First-principles data

Compound & Space group & System & Theory & Remark & Result & experiment \\
\hline
trigonal Ag4Ge2Sc3 & P31m, no. 157 & Ag_i⁰, 27-atom cell & r2SCAN & - & density of states within about 0.4 eV of the Fermi energy 0.383 states/eV per atom & - \\
tetragonal Ag7Cu3 & P4/mmm, no. 123 & (110)-oriented surface, 8.1 Å film & r2SCAN+rVV10 & - & density of states within about 0.2 eV of the Fermi energy 0.318 states/eV per atom & - \\
CaAu2In2 & - & (100) film, about 9 Å thick (on the ordered crystal's own axes), with Sn for the outermost In & WC & - & density of states within about 0.2 eV of the Fermi energy 0.582 states/eV per atom & - \\
rhombohedral CrS8Sb3 & R-3m, no. 166 & nanosheet, 2 layers & r2SCAN+rVV10 & - & net magnetization 0.14 μB/atom & - \\
tetragonal LaMg6Y & P4/mmm, no. 123 & - & r2SCAN & - & cell volume per atom 25.4 Å^3/atom & - \\
orthorhombic La2MgO4 & Cmce, no. 64 & (110)-oriented surface, 12.5 Å film & v2-sregTM & - & E_vac − E_CBM 1.45 eV & - \\
triclinic Hf2S2SeTe & P1, no. 1 & V_Se⁰ (site 2 of 2), 24-atom cell, from the pure elements & optB88-vdW & doubtful: it includes the strain energy of another functional's geometry & ΔEf 3.76 eV & - \\
BaRh2Ge2 & I4/mmm & (101) surface, 3.9 Å film & HISS & - & theoretical band gap Eg 0.00 eV & - \\
orthorhombic KPtRbTe2 & Imm2, no. 44 & (100)-oriented surface, 10.0 Å film & PBEsol & - & E_surf 0.72 J/m^2 & - \\
monoclinic Cl6MgMn2 & C2/m, no. 12 & nanosheet, 2 layers & vdW-DF2 & not the ground state & highest spin magnetic moment among all atomic sites 4.452 μB & - \\
monoclinic Al6NbNi3Ta2 & Cm, no. 8 & - & vdW-DF-cx & - & density of states within about 0.4 eV of the Fermi energy 0.640 states/eV per atom & - \\
MgBeSi2P4 & I-4 & - & PBEsol+D3 & - & theoretical largest gap near EF 1.180 eV; theoretical energy separation between the highest filled and lowest empty states 1.180 eV & - \\
hexagonal Au3BiCa2 & P6/mmm, no. 191 & Sr_Ca (next to 12 Au and 2 Ca), 1 in 12 & PBEsol & doubtful & density of states within about 0.4 eV of the Fermi energy 0.360 states/eV per atom & - \\
tetragonal MgSnZr & P4/nmm, no. 129 & (100)-oriented surface, 10.2 Å film & r2SCAN & - & E_surf 1.32 J/m^2 & - \\
HgZn7S8 & Cm & neutral S vacancy (site 3 of 8), 32-atom cell & r2SCANh & - & theoretical largest gap near EF 2.421 eV; theoretical energy separation between the highest filled and lowest empty states 2.421 eV & - \\
cubic zinc peroxide (ZnO2) & Pa-3, no. 205 & (110)-oriented surface, 8.6 Å film & PBEsol+U & - & VBM depth below vacuum 5.40 eV & - \\
TiTaSi & P4/nmm & - & PBEsol+DMFT & - & largest screened d-shell local moment in the paramagnetic phase 0.215 μB; largest instantaneous d-shell magnetic moment 1.648 μB; quasiparticle mass renormalisation 1.183 & - \\
ScCu4Ga3O8 & P2/m & Al substituting for Ga (site 3 of 3), 1 in 6 & r2SCAN & - & cell parameter a 5.219 Å; b lattice parameter 3.016 Å; lattice parameter c 11.41 Å; average distance from the impurity site to the 6 nearest atoms 1.948 Å; volumetric strain based on volume per atom -1.103 % & - \\
monoclinic cobalt phosphosulfide (CoPS) & P21/c, no. 14 & - & vdW-DF3-opt1 & - & theoretical band gap Eg 0.26 eV & CoPS (pyrite-type derivative, tetragonal): band gap = 0.4 eV (298 K) \\
Ti8CO4 & P-4m2 & neutral Ti vacancy (next to 4 O), 26-atom cell & PBEsol+DMFT & - & largest screened d-shell local moment in the paramagnetic phase 0.196 μB; largest instantaneous d-shell magnetic moment 1.597 μB & - \\
tetragonal FePtRh2 & I-4m2, no. 119 & - & LDA & - & net magnetization 0.82 μB/atom & - \\
Mn2FeGe3 & Cmmm & neutral Ge vacancy (site 1 of 2), 36-atom cell & LDA & doubtful & cell spin magnetic moment 36.69 μB & - \\
rhombohedral BeCs4P2 & R-3m, no. 166 & (11-20)-oriented surface, 12.0 Å film & HSE06 & - & E_vac − E_CBM 1.34 eV & - \\
monoclinic Cu7Y3Zn2 & C2/m, no. 12 & V_Y⁰ (16-fold site), 36-atom cell, from the pure elements & HSE06 & doubtful: it includes the strain energy of another functional's geometry & ΔEf 1.21 eV & - \\
Ni & Fm-3m & - & PBEsol & - & cell parameter a 3.462 Å; ρ 9.394 g/cm³; average distance from each atom to its closest neighbor 2.448 Å; average distance between Ni and its 12 nearest neighbours 2.448 Å & a = 3.524 Å (fcc), density = 8.91 g/cm³ (fcc, 298 K) \\
orthorhombic Ge3Y & Cmcm, no. 63 & (110)-oriented surface, 3.9 Å film & MACE-MPA-0 (machine-learned potential) & - & E_surf 0.98 J/m^2 & - \\
zinc-blende indium phosphide & F-43m, no. 216 & (110)-oriented surface, 18.7 Å film & PBEsol & - & E_vac − E_CBM 4.26 eV & electron affinity = 4.4 eV ((110) face, derived from the photoelectric threshold) \\
cubic BiCu3S4 & P-43m, no. 215 & - & r2SCAN & - & cell parameter a 5.451 Å; ρ 5.413 g/cm³; average distance from each atom to its closest neighbor 2.330 Å; average distance between Bi and its 4 nearest neighbours 2.597 Å & - \\
triclinic Bi3Fe3O12PbTi & P1, no. 1 & - & PBEsol+DMFT & not the ground state & largest screened d-shell local moment in the paramagnetic phase 4.691 μB; largest instantaneous d-shell magnetic moment 4.720 μB & - \\
trigonal C4Si2TaTi5 & P-3m1, no. 164 & W_Ti (site 1 of 3), 1 in 20 & r2SCAN & - & density of states within about 0.4 eV of the Fermi energy 0.316 states/eV per atom & - \\
BaTiV2O8 & C2/m & neutral Ba vacancy, 48-atom cell & DSH & - & theoretical largest gap near EF 3.111 eV; theoretical energy separation between the highest filled and lowest empty states 1.141 eV; cell spin magnetic moment 2 μB; highest spin magnetic moment among all atomic sites 0.407 μB & - \\
tetragonal potassium uranate (K2UO4) & I4/mmm, no. 139 & V_U⁰, 35-atom cell & r2SCAN & - & cell spin magnetic moment 6 μB; highest spin magnetic moment among all atomic sites 1.009 μB & - \\